DFT results

When a Zr substitutional on Sc in ScRh2Pt (P4/mmm) (substituted fraction x = 1/8) is calculated with GGA-PBEsol, the density of states within about 0.4 eV of the Fermi level is 0.855 states/eV per atom.

We ran PET-MAD-S 1.6 (machine-learned potential) on Li3AgLu4Te8 (P-3m1) and found that its shear modulus (Hill average) is 23.63 GPa, its Young's modulus (Hill average) is 59.23 GPa, its elastic constant C11 is 82.65 GPa, its elastic constant C12 is 22.53 GPa, its elastic constant C13 is 20.89 GPa and its elastic constant C33 is 67.54 GPa.

When a neutral P vacancy (next to 3 Ca and 4 Mg) in CaMg5P4 (P-3m1) (calculated in a cell of 40 atoms) is calculated with HSE06 (remark: doubtful), the computed widest gap near the Fermi level is 1.082 eV, the net spin moment of the cell is 0.500 μB and the largest spin moment on one atom is 0.018 μB.

We ran r2SCAN+SOC on Mg3La2Zn3 (R3m) (remark: doubtful: it includes the strain energy of another functional's geometry) and found that its formation energy is -0.28 eV per atom.

We ran r²SCAN on the (10-10) surface of La2RuCo3 (P63/mmc) (4.4 Å film) (remark: doubtful) and found that its work function is 2.22 eV.

We ran GGA-PBEsol on Al4P2AsSb (P3m1) and found that its computed smallest direct gap is 0.406 eV.

When a (1 0 0)-oriented CsRbH2Cl4 surface (I422) (d_slab = 10.7 Å) is calculated with GGA-PBEsol, the ionization potential is 7.09 eV.

We ran GGA-PBEsol on ZrMo3Hf2Ta2C4N4 (C2/m) and found that its volume is 10.9 Å³ per atom.

When a (0 0 1)-oriented CaPtSi surface (P213) (d_slab = 9.5 Å) is calculated with r²SCAN, the density of states within about 0.2 eV of the Fermi level is 0.548 states/eV per atom.

When a neutral Bi vacancy in NaLi2LaBi2 (C2/m) (calculated in a cell of 24 atoms) is calculated with HSE06 (remark: doubtful), the net spin moment of the cell is 0.250 μB and the largest spin moment on one atom is 0.022 μB.

When Cr9Li2Si16 (C2) (middle dopant–dopant configuration) is calculated with r2SCAN+rVV10 (remark: doubtful: it includes the strain energy of another functional's geometry), the interaction energy of the pair (negative for attraction) is 0.173 eV.

When SrCa2As2P (Amm2) is calculated with BEEF-vdW (remark: doubtful: it includes the strain energy of another functional's geometry), the formation energy is -1.09 eV per atom.

We ran TASK on a neutral Ta vacancy in LaTaN2O (Pmc21) (calculated in a cell of 40 atoms) and found that its net spin moment of the cell is 5.001 μB and its largest spin moment on one atom is 0.849 μB.

When W3PN2 (P-62c) is calculated with rSCAN (remark: doubtful: it includes the strain energy of another functional's geometry), the formation energy is -0.02 eV per atom.

When a (0 1 0)-oriented MnNi5 surface (Cmmm) (d_slab = 10.5 Å) is calculated with HSE06 (remark: doubtful), the work function is 4.07 eV.

When CuIrS2 (C2/m) is calculated with r²SCAN, the hole mass (harmonic mean over directions) is 0.908 m_e.

When a Mo substitutional on Nb in 2H-niobium diselenide (substituted fraction x = 1/8) is calculated with rVV10, the density of states within about 0.4 eV of the Fermi level is 0.708 states/eV per atom.

We ran SOGGA on an I substitutional on Br (4-fold site) in RbCu2Br3 (Cmcm) (substituted fraction x = 1/12) (remark: doubtful: it includes the strain energy of another functional's geometry) and found that its substitution energy is 0.21 eV.

We ran PBEsol+DMFT on a (0 1 0)-oriented NbFeP surface (Pnma) (d_slab = 7.1 Å) and found that its computed band gap is 0.00 eV.

We ran GGA-PBEsol on vacancy-ordered double perovskite rubidium hexachlorotitanate and found that its volume is 26.7 Å³ per atom. As measured, it has a volume of 27.13 Å³/atom (diffraction).

We ran GGA-PBEsol on KRbU2O6 (Fm-3m) and found that its formation energy is -2.87 eV per atom.

When an Ir substitutional on Ni in Ba3NiO4 (R-3c) (substituted fraction x = 1/4) is calculated with r²SCAN (remark: doubtful: the run may have ended in a false, metastable or unconverged electronic or spin state), the largest spin moment on one atom is 1.401 μB.

We ran PET-OMAD-S (machine-learned potential) on Sr2Au3Al6 (P-62m) (remark: without LO-TO splitting) and found that its highest zone-center phonon frequency is 361 cm⁻¹.

When a neutral Nb vacancy in TaNbN2 (P-3m1) (calculated in a cell of 36 atoms) is calculated with LDA, the density of states within about 0.4 eV of the Fermi level is 0.338 states/eV per atom.

We ran optB88-vdW on a (1 0 0)-oriented Ir2Ni surface (Immm) (d_slab = 12.1 Å) and found that its density of states within about 0.2 eV of the Fermi level is 1.383 states/eV per atom.

When a (1 0 0)-oriented YZrBi surface (P4/nmm) (d_slab = 6.5 Å) is calculated with r²SCAN, the mean distance to the nearest neighbour is 3.129 Å, the distance between the film's outermost nuclei is 4.609 Å and the shortest distance between two atoms is 3.027 Å.

We ran r²SCAN on a Fe substitutional on Pt in Y2PtAg (P4/mmm) (substituted fraction x = 1/8) (remark: doubtful) and found that its density of states within about 0.4 eV of the Fermi level is 0.700 states/eV per atom, its net spin moment of the cell is 1.584 μB and its largest spin moment on one atom is 2.549 μB.

We ran HSE06 on Nb2MoZn (P4/mmm) (remark: doubtful: it includes the strain energy of another functional's geometry) and found that its formation energy is -0.09 eV per atom.

When a (1 1 0)-oriented Mg4ScZn5 surface (P4/mmm) (d_slab = 9.2 Å) is calculated with MS-PBEl (remark: doubtful: the cells may differ in a second way, such as a distortion that only some of them made, so their differences needn't come from the stated change), the density of states within about 0.2 eV of the Fermi level is 0.446 states/eV per atom.

When Sc3IrO (R-3c) is calculated with GGA-PBEsol, the volume is 15.7 Å³ per atom.

We ran MACE-MPA-0+D3(BJ) (machine-learned potential) on a neutral C vacancy in high-pressure hexagonal lithium carbonate (supercell size: 36 atoms, reference: pure elements) and found that its formation energy is 6.42 eV.

When a (10-10)-oriented Au5Ag surface (P-62m) (d_slab = 8.6 Å) is calculated with GGA-PBEsol, the computed band gap is 0.00 eV.